{"compound": "monoclinic HfSiN2O", "space_group": "Cm, no. 8", "method": "MACE-MPA-0 (machine-learned potential)", "incompressibility [GPa]": 96}
{"compound": "rhombohedral PbSrF4", "space_group": "R-3m, no. 166", "system": "biaxially strained by -1% in the (0001) plane", "method": "DFT-PBE", "average volume per atom [A^3/atom]": 17.2}
{"compound": "tetragonal cadmium orthosilicate (Cd2SiO4)", "space_group": "I4/mmm, no. 139", "method": "MACE-MPA-0 (machine-learned potential)", "ΔEf [eV/atom]": -1.71}
{"compound": "WMo3S8", "space_group": "Cm", "system": "+0.5% uniaxial strain along [001]", "method": "HSE03", "calculated band-gap energy [eV]": 1.16}
{"compound": "hexagonal graphite (carbon)", "system": "shear strain of +2.25% between the [1-100] and [11-20] directions", "method": "GFN1-xTB (tight binding)", "remark": "without LO-TO splitting", "top zone-centre optical mode [cm⁻¹]": 1513, "measured": "unstrained C (P63/mmc): highest zone-centre phonon = 1338 cm⁻¹ (polycrystal, UV Raman)"}
{"compound": "tetragonal MnNbBaSb2", "space_group": "I-4m2, no. 119", "system": "in the BaNbMnAs2 lattice", "method": "DFT-PBE", "density of states within about 0.2 eV of the Fermi energy [states/eV per atom]": 0.520, "spin polarisation near the Fermi level [%]": -22.33, "maximum local spin moment [μB]": 3.099}
{"compound": "orthorhombic Zr2Ba2SSe5", "space_group": "Amm2, no. 38", "method": "SevenNet-l3i5 (machine-learned potential)", "softest optical mode frequency at q = 0 (negative if unstable) [cm⁻¹]": -43.12}
{"compound": "tetradymite-type Sb2SeTe2", "space_group": "R-3m", "system": "-1% biaxial strain in the (0001) plane", "method": "PBE+D3(BJ)", "softest optical mode frequency at q = 0 (negative if unstable) [cm⁻¹]": 49.47}
{"compound": "rock salt lutetium monotelluride", "method": "DFT-PBE", "average volume per atom [A^3/atom]": 27.6, "measured": "volume = 26.48 Å³/atom (diffraction)"}
{"compound": "rhombohedral Zn2Mg2TeSe3", "space_group": "R3m, no. 160", "method": "DFT-PBEsol", "remark": "without LO-TO splitting", "top zone-centre optical mode [cm⁻¹]": 333}
{"compound": "Rb3Na2Br5", "space_group": "I4/mmm", "method": "PET-MAD-S 1.6 (machine-learned potential)", "softest optical mode frequency at q = 0 (negative if unstable) [cm⁻¹]": -46.80}
{"compound": "rhombohedral ordered HfGe0.5Sn0.5", "space_group": "R3m, no. 160", "method": "DFT (r2SCAN)", "average volume per atom [A^3/atom]": 22.4}
{"compound": "orthorhombic Ta2HfV2C5", "space_group": "Immm, no. 71", "method": "DFT-PBE", "calculated band-gap energy [eV]": 0.00}
{"compound": "germanium-I", "system": "under 1.5 GPa", "method": "DFT (LDA)", "cell length a [Å]": 5.594, "density [g/cc]": 5.510, "mean nearest-neighbour (NN) spacing [Å]": 2.422, "measured": "Ge (cubic, Fd-3m) at ambient pressure: density = 5.33 g/cm³ (298 K); Ge (diamond, Fd-3m) at ambient pressure: a = 5.66 Å (300 K)"}
{"compound": "orthorhombic SnTiPb2O6", "space_group": "Amm2, no. 38", "system": "shear strain of +6.75% between the [001] and [010] directions", "method": "PBE0", "calculated band-gap energy [eV]": 3.94}
{"compound": "Si5C3Ge2", "space_group": "I-4m2", "system": "+1.5% biaxial strain in the (001) plane", "method": "GFN1-xTB (tight binding)", "density of states within about 0.2 eV of the Fermi energy [states/eV per atom]": 0.061}
{"compound": "orthorhombic Cu8HfSrGe2", "space_group": "Cmmm, no. 65", "system": "biaxially strained by -1.6% in the (010) plane", "method": "DFT-PBEsol", "largest Sr–ligand distance in the first coordination shell [Å]": 2.894, "strain perpendicular to the (010) plane [%]": 1.385}
{"compound": "monoclinic VSeO4", "space_group": "P2_1/c, no. 14", "system": "ferromagnetically ordered", "method": "DFT-PBEsol", "average volume per atom [A^3/atom]": 12.6}
{"compound": "rhombohedral barium titanate", "system": "biaxially strained by -3% in the (0001) plane", "method": "DFT-PBE", "ε∞ (isotropic average)": 5.838, "static refractive index n(0) averaged over directions": 2.416, "optical anisotropy Δn (ne − no)": -0.081, "measured": "unstrained BaTiO3 (P4mm): size of the birefringence = 0.064 (single crystal, at 600 nm); unstrained BaTiO3 (perovskite, P4mm): refractive index = 2.4; unstrained BaTiO3 (tetragonal perovskite, P4mm): electronic permittivity = 5.3 (single crystal, ellipsometry)"}
{"compound": "tetragonal CuAgZr2Si4", "space_group": "P-4m2, no. 115", "system": "ε_[110] = +0.5%, uniaxial", "method": "DFT (LDA)", "density of states within about 0.2 eV of the Fermi energy [states/eV per atom]": 0.392, "total energy per atom referenced to zero strain [meV/atom]": 0.344, "axial stress under uniaxial loading (tensile positive) [GPa]": 1.269}
{"compound": "HfV2N3", "space_group": "I4/mmm", "system": "on the lattice of HfTi2N3", "method": "DFT-PBE", "density of states within about 0.2 eV of the Fermi energy [states/eV per atom]": 0.639}
{"compound": "monoclinic AlAuRu3B7", "space_group": "Pm, no. 6", "system": "biaxially strained by -2% in the (001) plane", "method": "DFT-PBEsol", "largest B–ligand distance in the first coordination shell [Å]": 2.191, "strain perpendicular to the (001) plane [%]": 4.028}
{"compound": "orthorhombic Cr3ZrN4", "space_group": "Cmmm, no. 65", "method": "PET-OMat-S (machine-learned potential)", "remark": "not the ground state", "ΔEf [eV/atom]": -0.77}
{"compound": "tetragonal InMg", "space_group": "P4/mmm, no. 123", "system": "biaxially strained by +2% in the (110) plane", "method": "DFT-PBE", "cell length a [Å]": 3.274, "lattice parameter c [Å]": 4.520, "density [g/cc]": 4.771, "mean nearest-neighbour (NN) spacing [Å]": 3.210, "min. Mg–1NN distance [Å]": 3.210, "largest Mg–ligand distance in the first coordination shell [Å]": 3.274, "measured": "unstrained InMg (L1_0, P4/mmm): a = 4.58 Å (face-centred tetragonal cell)"}
{"compound": "trigonal Ga2Cd2O5", "space_group": "P-3m1, no. 164", "method": "rev-vdW-DF2", "average volume per atom [A^3/atom]": 11.9}
{"compound": "Pt3Zn3Ge2", "space_group": "Pm", "method": "DFT (r2SCAN)", "remark": "doubtful: it relaxed to a cell whose proportions differ from the given one's by over 8%", "density of states within about 0.2 eV of the Fermi energy [states/eV per atom]": 0.304}
{"compound": "tetragonal Ga2NAs", "space_group": "P-4m2, no. 115", "method": "hybrid DFT (HSE06)", "calculated lowest direct band-gap energy E_dir [eV]": 0.338}
{"compound": "trigonal B2NAs", "space_group": "P3m1, no. 156", "system": "in the B2NP lattice", "method": "PET-OMat-S (machine-learned potential)", "softest optical mode frequency at q = 0 (negative if unstable) [cm⁻¹]": 143.2}
{"compound": "α-gallium oxide", "system": "ε_[0001] = +2%, uniaxial", "method": "DFT-PBEsol", "harmonic mean of the directional hole effective masses [m_e]": 1.302, "total energy per atom referenced to zero strain [meV/atom]": 3.273, "axial stress under uniaxial loading (tensile positive) [GPa]": 5.670}
{"compound": "Be3MgO4", "space_group": "I-42m", "method": "DFT (r2SCAN)", "cell length a [Å]": 4.032, "lattice parameter c [Å]": 7.801, "density [g/cc]": 3.020, "mean nearest-neighbour (NN) spacing [Å]": 1.694, "min. O–1NN distance [Å]": 1.655, "largest O–ligand distance in the first coordination shell [Å]": 1.687}
{"compound": "monoclinic aluminum sulfide (Al2S3)", "space_group": "Cc, no. 9", "method": "rev-vdW-DF2", "remark": "doubtful", "electron effective mass m* [m_e]": 0.30}
{"compound": "rock-salt LaAs", "space_group": "Fm-3m", "system": "+0.5% uniaxial strain along [111]", "method": "DFT-PBEsol", "remark": "doubtful", "density of states within about 0.2 eV of the Fermi energy [states/eV per atom]": 0.116}